First-principles data

r²SCAN0 predicts that cubic indium(III) phosphide (F-43m) ((110)-plane biaxial strain: +1%) has a calculated direct gap E<sub>g</sub>,dir of 2.291 eV, a strain-induced change in total energy of 2.181 meV/atom and a mean biaxial stress (tension positive) of 1.466 GPa. In the lab, unstrained InP (F-43m) shows a band gap of 1.35 eV (300 K).

SCAN predicts that Cd1 Pb2 S3 (Immm) has a calculated direct gap E<sub>g</sub>,dir of 1.533 eV.

rVV10 predicts that WO<sub>2</sub>Cl<sub>2</sub> (tungsten(VI) dichloride dioxide) (Pmc2<sub>1</sub>) (-3% biaxial (100) strain at constant perpendicular cell length) has a calculated direct gap E<sub>g</sub>,dir of 1.498 eV. When unstrained WO2Cl2 (Cc) is measured, the band gap is 2.8 eV (UV-vis diffuse reflectance).

HISS predicts that P2 Pb1 Zn1 (I-42d) ((001)-plane biaxial strain: +1%) has a calculated direct gap E<sub>g</sub>,dir of 0.926 eV, a strain-induced change in total energy of 1.610 meV/atom and a mean biaxial stress (tension positive) of 1.094 GPa.

GLLB-SC gives hydrogen bromide phase III a calculated direct gap E<sub>g</sub>,dir of 8.224 eV.

mBEEF gives Bi1 Na1 Se2 (R-3m) a calculated direct gap E<sub>g</sub>,dir of 1.643 eV.

optB86b-vdW predicts that Mg1 S3 Zn2 (Immm) has a calculated direct gap E<sub>g</sub>,dir of 0.533 eV.

HSE06 predicts that Bi1 F6 K2 Rb1 (R3) ((11-20)-plane biaxial strain: +3%) has a calculated direct gap E<sub>g</sub>,dir of 6.274 eV.

HSE06 gives KBr<sub>3</sub> (potassium tribromide) (P-1) a calculated direct gap E<sub>g</sub>,dir of 2.720 eV.

HSE06 gives Hf1 O4 Sn1 (I-4m2) ((110)-plane biaxial strain: -0.8%) a calculated direct gap E<sub>g</sub>,dir of 5.254 eV.

HSEsol predicts that Mo1 N3 Sc1 (Ama2) has a calculated direct gap E<sub>g</sub>,dir of 2.222 eV.

GW (G0W0@HSE06) gives Al1 Cl6 Cs2 Li1 (Fm-3m) (external pressure of 1 GPa) a calculated direct gap E<sub>g</sub>,dir of 7.104 eV.

MS-PBEl gives Ba1 Ge1 Sr1 (F-43m) (same cell size and shape as BaSrSi) a calculated direct gap E<sub>g</sub>,dir of 0.331 eV.

DD-r²SCANH gives KNbF<sub>6</sub> (potassium hexafluoroniobate) (Fm-3m) a calculated direct gap E<sub>g</sub>,dir of 12.65 eV.

PBEsol gives I3 K1 Sr1 (Cmcm) a calculated direct gap E<sub>g</sub>,dir of 3.753 eV.

LC-ωPBE+SOC gives LaInSeS (Pm) (on the lattice of LaAlSeS) a calculated direct gap E<sub>g</sub>,dir of 5.621 eV.

LDA (VWN) gives Ba2GaTaO6 (Fm-3m) a calculated direct gap E<sub>g</sub>,dir of 3.898 eV.

revTPSS gives Cd1 P2 Rb4 (R-3m) a calculated direct gap E<sub>g</sub>,dir of 1.013 eV.

r2SCAN predicts that SiTe<sub>2</sub> (silicon ditelluride) (I-42d) (uniaxial strain ∥ [001]: +0.8%) has a calculated direct gap E<sub>g</sub>,dir of 1.768 eV.

GW (G0W0@r²SCAN) predicts that KBiS<sub>2</sub> (potassium bismuth sulfide) (R3m) (external pressure of 3 GPa) has a calculated direct gap E<sub>g</sub>,dir of 2.613 eV. When KBiS2 (alloy, Fm-3m) at ambient pressure is measured, the band gap is 1.23 eV (diffuse reflectance).

LDA gives H6 Pd1 Sr1 (R-3m) (-2.25% strain along the [0001] axis, no transverse cell relaxation) a calculated direct gap E<sub>g</sub>,dir of 2.334 eV.

EV93 predicts that Cd1 O6 Si1 Y2 (R-3) has a calculated direct gap E<sub>g</sub>,dir of 4.477 eV.

HSE06 gives S5 Te1 Y4 (C2/m) a calculated direct gap E<sub>g</sub>,dir of 1.147 eV and a harmonic mean of the directional hole effective masses of 0.581 m0.

sX-LDA predicts that zinc blende aluminum nitride (-1.5% strain along the [111] axis, no transverse cell relaxation) has a calculated direct gap E<sub>g</sub>,dir of 5.224 eV. Experimentally, AlN (F-43m) has a smallest direct gap of 5.93 eV (film, spectroscopic ellipsometry).

SCAN gives As1 Be1 P1 Pb1 (I2<sub>1</sub>2<sub>1</sub>2<sub>1</sub>) (remark: doubtful: the gap is so narrow that the bands may be crossed or inverted) a calculated direct gap E<sub>g</sub>,dir of 0.199 eV.

PBEsol0 predicts that SnS2 (R-3m) has a calculated direct gap E<sub>g</sub>,dir of 3.114 eV. Measurements on SnS2 (CdI2 type, P-3m1) find a smallest direct gap of 2.88 eV (single crystal, forbidden direct transitions, optical absorption).

r²SCAN50 gives Ga2Al2BAs5 (R3m) (+1.5% biaxial strain in the (10-10) plane) a calculated direct gap E<sub>g</sub>,dir of 2.968 eV, a strain-induced change in total energy of 5.712 meV/atom and a mean biaxial stress (tension positive) of 2.924 GPa.

DD-r²SCANH predicts that Ba2 O6 Sn1 Zr1 (P4/mmm) has a calculated direct gap E<sub>g</sub>,dir of 5.224 eV. In experiments on BaZr0.5Sn0.5O3 (alloy, Pm-3m), the band gap is 4.2 eV (UV-vis diffuse reflectance at room temperature).

HSE06 predicts that GaN (gallium(III) nitride) (R3m) (same cell size and shape as AlN) has a calculated direct gap E<sub>g</sub>,dir of 3.720 eV. In experiments on unstrained GaN (P63mc), the band gap is 3.44 eV (direct).

HSE06 gives LaPbO2Br (I4mm) (+2% biaxial strain in the (001) plane, other dimensions held) a calculated direct gap E<sub>g</sub>,dir of 4.041 eV.

mTASK predicts that HgGa2S2Se2 (C2) (at 1 GPa) has a calculated direct gap E<sub>g</sub>,dir of 2.449 eV.

LC-ωPBE+SOC gives Cl3 I1 Pt1 (C2/m) ((001)-plane biaxial strain: -2.4%) a calculated direct gap E<sub>g</sub>,dir of 6.153 eV.